Calculated properties

YCuAg (C2/m); r2SCAN meta-GGA; calculated VBM–CBM gap: 0.00 eV
TiP-type ZrAs, initial symmetry P63/mmc; DFT (PBEsol); calculated VBM–CBM gap: 0.00 eV; vs experimental value: band gap = 0 eV (metallic, no gap)
Sc2TeS (R3m), +1% biaxial strain in the (11-20) plane; HSE06 hybrid DFT; calculated VBM–CBM gap: 0.00 eV
KYLuF7 (Amm2); HSE06 hybrid DFT; calculated VBM–CBM gap: 8.65 eV
BaMgZnGa2 (I-4m2); HSE06 hybrid DFT; calculated VBM–CBM gap: 0.00 eV
In2Al2N3As (Cm); HISS+SOC (remark: doubtful); calculated VBM–CBM gap: 0.38 eV
LiTaOsSi (F-43m); DFT (PBEsol); calculated VBM–CBM gap: 0.40 eV
SiO2 (Ibam), biaxial ε∥ = -1.2%, (010) plane; r2SCAN meta-GGA; calculated VBM–CBM gap: 6.49 eV; vs experimental value: unstrained SiO2 (amorphous): band gap = 9.1 eV
IrPtSn4 (P4/mmm), biaxial ε∥ = +0.8%, (001) plane; SG4; calculated VBM–CBM gap: 0.00 eV
K2NaP (F-43m); DFT-LDA; calculated VBM–CBM gap: 1.14 eV
Hg2Cd4SeTe5 (P3m1); PBEsol+SOC; calculated VBM–CBM gap: 0.00 eV
KNaAg2Se2 (P-3m1); M05-2X; calculated VBM–CBM gap: 3.51 eV
tetragonal SiS2; HSE06 hybrid DFT; calculated VBM–CBM gap: 4.23 eV
CsK3Au2P2 (Pm); HSE06 hybrid DFT; calculated VBM–CBM gap: 1.46 eV
AlSeH (P1); r2SCAN+D3(BJ); calculated VBM–CBM gap: 2.18 eV
Cd3HgS4 (R3m); HSE06 hybrid DFT; calculated VBM–CBM gap: 1.46 eV
BaAg5 (P6/mmm); HSE06 hybrid DFT; calculated VBM–CBM gap: 0.00 eV
Zr2Ti2GeSi (P4mm), biaxial ε∥ = +1%, (001) plane; HSE06 hybrid DFT; calculated VBM–CBM gap: 0.00 eV
LaPtGe2Sn (I4mm); OFR2; calculated VBM–CBM gap: 0.00 eV
LiNbO3-type ZnTiO3 (R3c), -0.8% uniaxial strain along [1-100]; DD-RSH-CAM; calculated VBM–CBM gap: 5.82 eV; vs experimental value: unstrained ZnTiO3 (R-3): band gap = 3.1 eV
InGaPAs (Pmm2), uniaxially strained by -1.2% along [001]; HSE06 hybrid DFT; calculated VBM–CBM gap: 1.17 eV
BaMoSe4 (I41/a); HSE06 hybrid DFT; calculated VBM–CBM gap: 1.19 eV
MgHfPtZn (F-43m); rSCAN; calculated VBM–CBM gap: 0.00 eV
MnP-type PdGe (Pnma); HSE06 hybrid DFT; calculated VBM–CBM gap: 0.00 eV
NbMo (Pm-3m); HSE06 hybrid DFT; calculated VBM–CBM gap: 0.00 eV
ZnS (R3m), on the lattice of ZnSe; r2SCAN meta-GGA; calculated VBM–CBM gap: 2.06 eV; vs experimental value: unstrained ZnS (cubic, F-43m): band gap = 3.8 eV (single crystal)
BaAgSn3 (I4mm); DFT (PBEsol); calculated VBM–CBM gap: 0.00 eV
Cd2MgZnS2Se2 (Pm); HSE06 hybrid DFT; calculated VBM–CBM gap: 2.33 eV
In2ZrF6 (C2/m), uniaxially strained by -1% along [100]; r2SCAN meta-GGA; calculated VBM–CBM gap: 2.92 eV
CoAl2 (Fm-3m), on the lattice of PtAl2; PBEsol+DMFT; calculated VBM–CBM gap: 0.00 eV
HgCd4Se5 (I-4); DFT-LDA (remark: doubtful: the result may owe much to the strain of another method's geometry); calculated VBM–CBM gap: 0.00 eV
GaAl4N5 (I-4); HISS; calculated VBM–CBM gap: 5.34 eV